With DFT (LDA), we obtain for AgAsCO [#11] a volume of 18.9 Å³/atom.

Calculations on V4Cr [R-3m] with r²SCAN+rVV10 yield a volume of 12.7 Å³/atom.

With MACE-MPA-0 (machine-learned potential), we obtain for Al3PtLa2 [#166] a volume of 21.4 Å³/atom.

Calculations on Mo2W3Nb4 [#164] with r²SCAN+SOC yield a volume of 16.7 Å³/atom.

With DFT-HSE06, we obtain for Pd3NiNb4Ta4 [#107] (at 6 GPa) a volume of 16.0 Å³/atom.

Calculations on orthorhombic InYO3 (at 4.5 GPa) with DFT-PBEsol yield a volume of 12.5 Å³/atom. When InYO3 (P63cm) at ambient pressure is measured, the volume is 13.86 Å³/atom (diffraction).

Calculations on Hf2W [I4/mmm] with MACE-MPA-0 (machine-learned potential) yield a volume of 20.3 Å³/atom.

With PET-MAD-S 1.6 (machine-learned potential), we obtain for FeSi [Pm-3m] (+2% biaxial strain in the (111) plane) a volume of 10.4 Å³/atom.

Calculations on Pb3SiGe8 [#1] with DFT-PBEsol yield a volume of 26.6 Å³/atom.

Calculations on InZnLu2 [#123] with PET-OMAD-S (machine-learned potential) yield a volume of 22.1 Å³/atom.

With PET-OMat-S (machine-learned potential), we obtain for Mo2Ge3 [I4/mmm] a volume of 15.4 Å³/atom.

Calculations on GaAlNb3Ta5Ge2 [#1] with DFT-r2SCAN yield a volume of 16.9 Å³/atom.